DFT results

Crystal  Space group  System  measured  Method  Remark  Result
NaCaAlH6  F-43m  -  -  rSCAN  -  enthalpy of formation -0.36 eV/atom
AgRh2Zr  P4/mmm, No. 123  -  -  GGA-PBEsol  -  Debye temperature (elastic) 383.4 K
pyrite-type GeN2  Pa-3  -  -  GGA-PBEsol  -  lowest Γ-point phonon frequency excluding acoustic modes (imaginary reported as negative) 217.4 cm-1; orientationally averaged electronic relative permittivity εr,∞ 7.430; mean long-wavelength refractive index 2.726; extraordinary minus ordinary refractive index 0.000
Ga2LiRu  Fm-3m, No. 225  -  -  AM05  -  electronic density of states near the Fermi level (within about 0.2 eV) 0.412 states/eV per atom; average Fermi velocity 7.141 10⁵ m/s
beta-chromium heminitride  P-31m, No. 162  -  formation enthalpy = -30.5 kcal/mol (298 K)  r²SCAN  -  enthalpy of formation -0.25 eV/atom
CdS3SeZn3  R3m, No. 160  -  -  GGA-PBEsol  -  C13 44.14 GPa; C33 120.6 GPa; C44 23.74 GPa; ν_VRH 0.328; vL (polycrystal) 4.756 km/s; transverse wave speed cT in a polycrystalline solid 2.407 km/s
HfO6Sc2Zn  R-3, No. 148  -  -  r²SCAN  doubtful  electron effective mass 2.44 m0
IrSiTa  F-43m, No. 216  -  -  WC  doubtful: it includes the strain energy of another functional's geometry  enthalpy of formation -0.72 eV/atom
antifluorite dipotassium telluride  -  -  -  GGA-PBEsol  without LO-TO splitting  highest-frequency Γ mode without LO–TO splitting 111 cm-1
BeGe2N4Zn  I-4, No. 82  under 1.5 GPa pressure  -  PET-OMat-S (machine-learned potential)  -  volume 10.4 Å3/atom
As2GeIn2Sn  P1, No. 1  -  -  r²SCAN  -  volume 25.8 Å3/atom
BaSrPtO3  C2/m  -  -  vdW-DF2  doubtful  electron effective mass 0.42 m0
As2Mg3PRbZn  Pmm2, No. 25  -  -  LAK  -  enthalpy of formation -0.66 eV/atom
Al2NiTi  P3m1, No. 156  -  -  SevenNet-l3i5 (machine-learned potential)  -  lowest Γ-point phonon frequency excluding acoustic modes (imaginary reported as negative) 99.49 cm-1
HfO4Sr2  Pbam, No. 55  biaxially strained by -3% in the (001) plane  -  PET-OMat-S (machine-learned potential)  -  E(ε) − E(0) 20.73 meV/atom; direction-averaged in-plane stress σip (positive for tension) -7.558 GPa
As2Mo3P  R32, No. 155  -  -  PET-OMAD-S (machine-learned potential)  -  bulk modulus K 195 GPa
PdGa  Pm-3m  -  PdGa (P213): volume = 14.68 Å³/atom (295 K, diffraction)  r²SCAN  -  volume 14.6 Å3/atom
Se2Te  C2, No. 5  -  -  r2SCAN+D3(BJ)  -  distance from Te to its farthest first-shell neighbor 2.604 Å
CGeSi  P3m1, No. 156  under 3 GPa pressure  -  r²SCAN  -  electronic density of states near the Fermi level (within about 0.2 eV) 0.174 states/eV per atom; direction-averaged Drude plasma frequency 4.268 eV; ωp (basal plane) 4.529 eV; c-axis unscreened plasma energy 3.690 eV; orientation-averaged ρλ product 21.02 10⁻¹⁶ Ω m²; ρλ figure of merit for basal-plane transport 19.45 10⁻¹⁶ Ω m²
MoNbCu3Al3  P4mm  -  -  AM05  -  electronic density of states near the Fermi level (within about 0.2 eV) 0.659 states/eV per atom
TaNbW2  Fm-3m  -  -  GGA-PBEsol  -  bulk modulus K 259 GPa
CuIrZr  Cmcm, No. 63  -  -  GGA-PBEsol  -  bulk modulus K 193 GPa
CoZnSi  P21/m  on the lattice of CoAlSi  -  HISS  -  electronic density of states near the Fermi level (within about 0.2 eV) 0.282 states/eV per atom
In4P3Sb  I-42m, No. 121  -  -  GGA-PBEsol  -  Hill shear modulus 28.57 GPa; Young's modulus E in the Hill approximation 73.91 GPa; C11 84.91 GPa; C12 46.92 GPa; C13 47.14 GPa